At the DD-RSH-CAM level, chalcopyrite AlCuS2 [#122] shows a calculated largest energy gap near the Fermi level of 3.900 eV and a calculated HOMO-LUMO energy gap ΔE_HL of 3.900 eV. Experiment gives it a band gap of 3.49 eV (chalcopyrite, direct).
At the r2SCAN meta-GGA level, AlCuF6 [#148] shows a calculated largest energy gap near the Fermi level of 6.554 eV and a calculated HOMO-LUMO energy gap ΔE_HL of 1.876 eV.
At the RS-DDH level, P_O (next to 2 Ti) in Ruddlesden-Popper TiSr2O4 (1 in 20) shows a calculated largest energy gap near the Fermi level of 2.361 eV, a calculated HOMO-LUMO energy gap ΔE_HL of 2.361 eV, a total spin moment per cell of 1 μB and a largest local magnetic moment (spin contribution) of 0.310 μB. Experiment gives undoped TiSr2O4 (I4/mmm) a band gap of 3.25 eV (powder, photoelectrochemical photocurrent spectrum).
At the DD-PBE0 level, Y2RbCsSe4 [#187] shows a calculated largest energy gap near the Fermi level of 3.187 eV and a calculated HOMO-LUMO energy gap ΔE_HL of 3.187 eV.